Simulation summary

formula	space group	case	theory	remark	result	lab value
ordered Sn1.5Si1.5N4	P-6, #174	-	PBEsol	-	a-axis lattice constant 8.201 Å; unit-cell parameter c 3.146 Å; density 5.006 g/cm3; average distance from each atom to its closest neighbor 1.820 Å	-
ordered Cd0.5Mg0.5Te	P3m1, #156	at 1.5 GPa	PBEsol	-	a-axis lattice constant 4.511 Å; unit-cell parameter c 7.362 Å; density 5.016 g/cm3; average distance from each atom to its closest neighbor 2.757 Å; average distance from the Mg site to its 4 nearest neighbors 2.751 Å	-
LiNbCl6 (lithium hexachloroniobate)	R-3, #148	-0.8% uniaxial strain along [0001]	PBEsol	-	a-axis lattice constant 6.167 Å; unit-cell parameter c 16.61 Å; density 2.847 g/cm3; average distance from each atom to its closest neighbor 2.376 Å; minimum first-shell coordination distance d_min of Nb 2.351 Å; distance from Nb to its farthest first-shell neighbor 2.351 Å	-
yttrium indium aluminum nitride YInAlN3	I4mm, #107	at 7.5 GPa	PBEsol	-	a-axis lattice constant 3.250 Å; unit-cell parameter c 13.16 Å; density 6.516 g/cm3; average distance from each atom to its closest neighbor 2.076 Å; minimum first-shell coordination distance d_min of In 2.113 Å; distance from In to its farthest first-shell neighbor 2.422 Å	-
PbFCl-type samarium oxychloride	-	+1.6% biaxial strain in the (110) plane	PBEsol	-	a-axis lattice constant 3.929 Å; unit-cell parameter c 6.815 Å; density 6.372 g/cm3; average distance from each atom to its closest neighbor 2.542 Å; minimum first-shell coordination distance d_min of Sm 2.289 Å; distance from Sm to its farthest first-shell neighbor 2.289 Å	unstrained SmOCl (P4/nmm): a = 3.982, c = 6.721 Å (powder X-ray diffraction)
tetragonal molybdenum disilicide	-	-1.5% biaxial strain in the (110) plane	PBE	-	a-axis lattice constant 3.200 Å; unit-cell parameter c 7.751 Å; density 6.365 g/cm3; average distance from each atom to its closest neighbor 2.569 Å; minimum first-shell coordination distance d_min of Mo 2.580 Å; distance from Mo to its farthest first-shell neighbor 2.621 Å	unstrained MoSi2 (tetragonal, I4/mmm): a = 3.197 Å, density 6.2 g/cm³ (293 K)
ordered Sn0.5Ge0.5Se0.25Te0.75	-	nanosheet	rev-vdW-DF2	-	a-axis lattice constant 4.299 Å; b 4.514 Å; average distance from each atom to its closest neighbor 2.791 Å; vertical height h between the lowest and highest atoms 8.844 Å; minimum first-shell coordination distance d_min of Se 2.734 Å; distance from Se to its farthest first-shell neighbor 2.887 Å	-
TaSiCSn	Pmm2, #25	at 10 GPa	PBE	-	a-axis lattice constant 2.928 Å; b 2.975 Å; unit-cell parameter c 7.281 Å; density 8.894 g/cm3; average distance from each atom to its closest neighbor 2.111 Å	-
iridium palladium nickel germanide IrPd2NiGe2	P-4m2, #115	-1.6% uniaxial strain along [001]	PBE	-	a-axis lattice constant 3.752 Å; unit-cell parameter c 6.327 Å; density 11.36 g/cm3; average distance from each atom to its closest neighbor 2.435 Å; minimum first-shell coordination distance d_min of Ge 2.430 Å; distance from Ge to its farthest first-shell neighbor 2.760 Å	-
Tl3ClBr2	P-6m2, #187	-	PBEsol	-	a-axis lattice constant 4.412 Å; unit-cell parameter c 11.96 Å; density 6.655 g/cm3; average distance from each atom to its closest neighbor 3.218 Å; minimum first-shell coordination distance d_min of Cl 3.169 Å; distance from Cl to its farthest first-shell neighbor 3.169 Å	-
SnSiGeAs4	P2, #3	-0.5% biaxial strain in the (001) plane	PBE	-	a-axis lattice constant 5.413 Å; b 11.28 Å; unit-cell parameter c 5.697 Å; density 4.955 g/cm3; average distance from each atom to its closest neighbor 2.475 Å; minimum first-shell coordination distance d_min of Ge 2.497 Å	-
BiInTa2Se8	P2	at 1.5 GPa	PBE+D3(BJ)	-	a-axis lattice constant 5.729 Å; b 7.799 Å; unit-cell parameter c 6.400 Å; density 7.651 g/cm3; average distance from each atom to its closest neighbor 2.611 Å; minimum first-shell coordination distance d_min of Bi 2.827 Å	-
θ-aluminum oxide	C2/m, #12	-1.6% uniaxial strain along [010]	LDA	-	a-axis lattice constant 11.79 Å; b 2.853 Å; unit-cell parameter c 5.599 Å; density 3.706 g/cm3; average distance from each atom to its closest neighbor 1.777 Å; minimum first-shell coordination distance d_min of O 1.745 Å	Al2O3 (C2/m): a = 11.854, b = 2.904, c = 5.622 Å (neutron powder diffraction, on the paper's own axes); unstrained Al2O3 (θ, C2/m): density 3.56 g/cm³ (293 K)
ordered Ge0.75Sn0.25	P-4m2, #115	-	PBE	-	a-axis lattice constant 4.231 Å; unit-cell parameter c 6.008 Å; density 5.197 g/cm3; average distance from each atom to its closest neighbor 2.567 Å; minimum first-shell coordination distance d_min of Ge 2.537 Å; distance from Ge to its farthest first-shell neighbor 2.654 Å	-
tetragonal zirconium oxysulfide	P4/nmm, #129	-3.6% biaxial strain in the (110) plane	r2SCAN	-	a-axis lattice constant 3.590 Å; unit-cell parameter c 6.147 Å; density 5.851 g/cm3; average distance from each atom to its closest neighbor 2.326 Å; minimum first-shell coordination distance d_min of S 2.642 Å; distance from S to its farthest first-shell neighbor 3.054 Å	unstrained ZrOS (phase not stated): density 4.87 g/cm³
Y2MnAsO7	Imma, #74	-	PBE+U	-	a-axis lattice constant 6.969 Å; b 7.311 Å; unit-cell parameter c 10.12 Å	-
CsY2CAs	P4mm, #99	-1% biaxial strain in the (001) plane	PBE	-	a-axis lattice constant 4.748 Å; unit-cell parameter c 7.671 Å; density 3.818 g/cm3; average distance from each atom to its closest neighbor 2.727 Å; minimum first-shell coordination distance d_min of Cs 3.420 Å; distance from Cs to its farthest first-shell neighbor 3.420 Å	-
NaFeF3 (sodium iron trifluoride)	Cmcm, #63	no spin	PBEsol	doubtful	a-axis lattice constant 3.000 Å	NaFeF3 (Cmcm): a = 3.138, b = 10.209, c = 7.459 Å (300 K, diffraction, on the paper's own axes)
lead tin oxide PbSnO2	Cmc21, #36	at 1.5 GPa	rVV10	-	a-axis lattice constant 4.826 Å; b 5.171 Å; unit-cell parameter c 11.60 Å; density 8.215 g/cm3; average distance from each atom to its closest neighbor 2.191 Å; minimum first-shell coordination distance d_min of O 2.127 Å	-
BaHfN2	R3m	-	PBEsol	-	a-axis lattice constant 3.635 Å; unit-cell parameter c 20.31 Å; density 7.370 g/cm3; average distance from each atom to its closest neighbor 2.130 Å; minimum first-shell coordination distance d_min of Ba 2.487 Å; distance from Ba to its farthest first-shell neighbor 2.487 Å	-
lanthanum chromium silicide LaCr9Si4	I4/mcm, #140	-	PBE	-	a-axis lattice constant 8.044 Å; unit-cell parameter c 11.86 Å	-
iridium tin oxide IrSnO4	Cmmm, #65	+2% biaxial strain in the (100) plane	PBE	-	a-axis lattice constant 6.593 Å; b 6.795 Å; unit-cell parameter c 3.296 Å; density 8.433 g/cm3; average distance from each atom to its closest neighbor 2.036 Å; minimum first-shell coordination distance d_min of Ir 2.005 Å	-
TaPtS3Se	-	nanosheet	PBEsol	-	a-axis lattice constant 3.419 Å; b 5.870 Å; average distance from each atom to its closest neighbor 2.417 Å; vertical height h between the lowest and highest atoms 3.240 Å; minimum first-shell coordination distance d_min of Ta 2.329 Å; distance from Ta to its farthest first-shell neighbor 2.974 Å	-
LuYAl2O6	R32	-	PBEsol	-	a-axis lattice constant 5.244 Å; unit-cell parameter c 12.55 Å; density 6.897 g/cm3; average distance from each atom to its closest neighbor 1.950 Å; minimum first-shell coordination distance d_min of Al 1.883 Å; distance from Al to its farthest first-shell neighbor 1.890 Å	-